Simulation summary

* Dy3CrS6 (Pnnm): HSE energy of formation -2.00 eV/atom
* Ti₈ON₇ (Fm-3m): r²SCAN energy of formation -2.05 eV/atom
* LaCoO3 (C2/c): r2SCAN+U energy of formation -2.54 eV/atom; vs measured: LaCoO3 (R-3c): formation enthalpy -1232 kJ/mol (powder, 298.15 K, acid solution calorimetry)
* 312 MAX phase SnTi₃C₂: r²SCAN energy of formation -0.89 eV/atom
* OsNiO₄ (Cmmm): r2SCAN+U energy of formation -1.06 eV/atom
* KOH (Cmc2₁): r2SCAN+rVV10 energy of formation -1.48 eV/atom; vs measured: KOH (P21/m): formation enthalpy -425 kJ/mol, or -1.47 eV/atom (298 K)
* AlSc₂Y (Immm): r²SCAN energy of formation -0.23 eV/atom
* HfPdGa2 (Cmcm): r²SCAN energy of formation -0.63 eV/atom
* Ti₃TeS₅ (P3m1): r²SCAN energy of formation -1.38 eV/atom
* ordered BeTe₀.₅S₀.₅ (I-42d): r2SCAN+rVV10 energy of formation -0.78 eV/atom
* CrNbGe (P-62m), spin-unpolarized: r²SCAN energy of formation -0.22 eV/atom
* lakargiite (ZrCaO₃): r²SCAN energy of formation -3.60 eV/atom; vs measured: formation enthalpy -1766.9 kJ/mol (perovskite, 298.15 K)
* Al₂Te₃ (Cc): r²SCAN energy of formation -0.55 eV/atom; vs measured: Al2Te3 (phase not stated): formation enthalpy -319 kJ/mol
* Al₃Mn (I4/mmm): r²SCAN energy of formation -0.22 eV/atom; vs measured: Al3Mn (phase not stated): formation enthalpy -15.3 kcal/mol (298 K)
* SrNaAs₃O₉ (P-1): r2SCAN+rVV10 energy of formation -1.83 eV/atom
* ZrCs₂Se₃ (Cmcm): r2SCAN+rVV10 energy of formation -1.64 eV/atom